Calculated properties

[GGA-PBEsol] InBi3Se2Te4 (Imm2, No. 44): average DOS within approximately ±0.2 eV of the Fermi level = 0.554 states/eV per atom
[GGA-PBEsol] NaAgMnTe2 (Cm, No. 8), at a pressure of 1.5 GPa: calculated E_g = 0.52 eV
[r²SCAN] Ga4AlN3As2 (Cm): average DOS within approximately ±0.2 eV of the Fermi level = 0.030 states/eV per atom
[PET-MAD-S 1.6 (machine-learned potential)] CsNa2NbO4 (I-42m): C44 = 12.61 GPa, polycrystalline Poisson's ratio ν (Hill average) = 0.320, isotropic aggregate V_P = 4.118 km/s, S-wave velocity of the polycrystalline material = 2.120 km/s, θ_D from the mean sound velocity = 270.8 K
[GGA-PBEsol] PtSn4 (P3121, No. 152): volume per atom = 23.7 Å3/atom [expt.: PtSn4 (Ccce): volume 23.39 Å³/atom (diffraction)]
[r²SCAN] Sr5Bi2OSe (P4/mmm): arithmetic mean of the Voigt and Reuss shear moduli = 27.68 GPa, Hill-averaged Young's modulus = 67.86 GPa, C11 = 84.15 GPa, C12 = 18.89 GPa, C13 = 21.08 GPa
[GGA-PBEsol] Rh4NiCu (P3m1), -1.6% uniaxial strain along [0001]: avg. transverse strain ε_T = 0.477 %
[r²SCAN] Bi2S2Se (Immm, No. 71): volume per atom = 30.1 Å3/atom